| compound | symmetry | case | functional | remark | result | measured |
|---|---|---|---|---|---|---|
| ScNaF4 | R-3m, #166 | uniaxial strain ∥ [0001]: +2.4% | PET-MAD-S 1.6 (machine-learned potential) | - | ΔE vs. the undeformed cell 1.656 meV per atom; axial stress under uniaxial loading (tensile positive) 1.807 GPa | - |
| Co3GeSnS2 | R-3m | spins ferromagnetic | DFT (PBEsol) | - | lattice parameter a 5.115 Å; unit-cell parameter c 12.97 Å; D_calc 7.325 g/cm^3; average distance from each atom to its closest neighbor 2.269 Å | - |
| AgCuO | P4322, #95 | - | DFT (PBEsol) | - | theoretical Eg 0.3 eV | - |
| K4Cl3Br | R-3m | - | PBE+D3 | - | K0 15 GPa | - |
| tellurium (Te) | P3121, #152 | - | PET-MAD-S 1.6+D3(BJ) (machine-learned potential) | - | lowest optical-branch frequency at the BZ center (negative for an imaginary mode) 86.29 1/cm | - |
| Mo2S3Se | P-6m2 | - | PBE+D3(BJ) | - | enthalpy of formation -0.9 eV atom⁻¹ | - |
| alpha-cristobalite silica | P41212, #92 | - | rigid-ion Morse (force field) | - | energy difference ΔE relative to the anatase polymorph -213.6 meV per atom | - |
| face-centered cubic gold | - | - | DFT (PBE) | - | volume 18 Å³/atom | volume = 16.88 Å³/atom (293 K, diffraction) |
| Hf2RuNi | P4/mmm | - | DFT (PBE) | - | density of states within about 0.4 eV of the Fermi energy 0.738 states/eV per atom | - |
| Ta3VS8 | P3m1, #156 | - | PBE+D3(BJ) | - | density of states within about 0.4 eV of the Fermi energy 0.604 states/eV per atom; spin polarization near the Fermi level -8.79 %; largest single-site spin moment (m_max) 0.676 μ_B | - |
| SrAl2TiO6 | R32, #155 | - | DFT (PBEsol) | - | directionally averaged hole effective mass (harmonic mean) 1.336 m_0 | - |
| germanium dioxide (GeO2) | Pccn, #56 | +4.5% biaxial strain parallel to (001) | r2SCAN meta-GGA | doubtful | directionally averaged hole effective mass (harmonic mean) 2.577 m_0; ΔE vs. the undeformed cell 27.84 meV per atom | - |